First-principles data

| Formula | Space group | System | experimental value | Method | Remark | Result |
|---|---|---|---|---|---|---|
| rock-salt lead monoselenide | - | at 2 GPa | PbSe (Fm-3m) at ambient pressure: volume = 28.45 Å³/atom (120 K, diffraction) | r2SCAN+rVV10 | - | mean atomic volume 28.1 Å3/atom |
| HfSn3Se8 | P-3m1 | -1.2% biaxial strain in the (0001) plane | - | PBE | doubtful: the gap is so narrow that the bands may be crossed or inverted | computed direct band gap 0.383 eV |
| PdMnTe₂Se₂ | P2/m | - | - | PBEsol | - | density 7.282 g/cm³; nearest-neighbor distance averaged over all atoms 2.514 angstrom; length of lattice vector a 5.426 angstrom; unit cell dimension b 3.609 angstrom; c lattice constant 6.691 angstrom; lattice parameter β (conventional cell) 90.73 deg |
| SiIn | I4̄m2 | - | - | r2SCAN | doubtful: it includes the strain energy of another functional's geometry | formation energy 0.46 eV per atom |
| WO3 | Pm-3m | - | WO3 (P21/c): smallest direct gap = 3.5 eV (direct optical gap, photoelectrochemical) | LDA | - | computed direct band gap 1.549 eV |
| MgPd3 | Cmmm | - | - | PBE | doubtful: the average over energy may be far from the value at the Fermi level itself, and can even change the other way | electronic DOS in a window of about ±0.2 eV centered on the Fermi energy 0.671 states/eV per atom; mean carrier speed at the Fermi energy 4.266 10⁵ m/s |
| CoPtNiAl₃ | Amm2 | - | - | r2SCAN | - | length of lattice vector a 3.062 angstrom; unit cell dimension b 4.076 angstrom; c lattice constant 12.19 angstrom; density 8.594 g/cm³; nearest-neighbor distance averaged over all atoms 2.502 angstrom |
| ReMoS4 | Pmma | at 2 GPa | - | PBE+rVV10L | - | computed VBM–CBM gap 0.00 eV |
| Mg₃Mn₂O₇ | Cmc2₁ | - | - | r2SCAN | - | computed lowest unoccupied minus highest occupied band energy on the Brillouin-zone sampling grid (can exceed the band gap, 0 if smaller than 0.1 eV) 1.27 eV |
| cobalt monoaluminide | R3̄m | spins ferromagnetic | - | LDA | - | net spin moment 0.29 μB per atom |
| W₃MoO₁₂ | Pmm2 | -0.8% biaxial strain in the (001) plane | - | HSE06@PBE | - | computed VBM–CBM gap 1.98 eV |
| NiAuSi2 | Pmn21 | - | - | PET-OMat-S (machine-learned potential) | - | mean atomic volume 15.1 Å3/atom |
| SnGe3O8 | C2/m | -1% uniaxial strain along [001] | - | RPBE | - | harmonic mean of the directional hole effective masses 1.374 m₀ |
| TaZrS₃Te | P3m1 | - | - | LDA | - | electronic DOS in a window of about ±0.2 eV centered on the Fermi energy 0.784 states/eV per atom |
| Al₃PAsSb | P3m1 | - | - | PBE | - | lowest ω_opt(Γ) (< 0 if imaginary) 55.56 cm⁻¹ |
| Y₃GaO₆ | Cmc2₁ | +0.5% uniaxial strain along [001] | - | PBEsol | doubtful | harmonic mean of the directional hole effective masses 1.912 m₀ |
| Ag2PdPbO4 | I-4m2 | on the lattice of Ag2PdSnO4 | - | PBEsol | - | nearest-neighbor distance averaged over all atoms 2.196 angstrom; mean bond length between the Pb site and its 2 nearest neighbours 2.325 angstrom |
| TiCd | P4/nmm | - | - | r2SCAN | doubtful | mean carrier speed at the Fermi energy 3.668 10⁵ m/s |
| NaFeO2 | P41212 | - | a = 5.621, c = 7.365 Å (γ, 1273 K, neutron powder diffraction) | PBE+U | - | length of lattice vector a 5.674 angstrom; c lattice constant 7.207 angstrom |
| rock-salt indium monophosphide | Fm3̄m | - | - | PBEsol | - | electronic DOS in a window of about ±0.2 eV centered on the Fermi energy 0.529 states/eV per atom; mean carrier speed at the Fermi energy 7.428 10⁵ m/s |
| alpha-moly disilicide | I4/mmm | - | - | rSCAN | doubtful: it includes the strain energy of another functional's geometry | relative energy E_rel (reference: P6222 structure) -32.34 meV/atom |
| GeSi₃O₈ | P2/m | - | - | PW91 | - | mean atomic volume 8.4 Å3/atom |
| delafossite PtCoO₂ | - | +1.5% biaxial strain in the (11-20) plane | - | revPBE | - | electronic DOS in a window of about ±0.2 eV centered on the Fermi energy 0.200 states/eV per atom; mean carrier speed at the Fermi energy 5.481 10⁵ m/s |
| TaNbAsN | Pc | - | - | PBE | - | formation energy -0.56 eV per atom |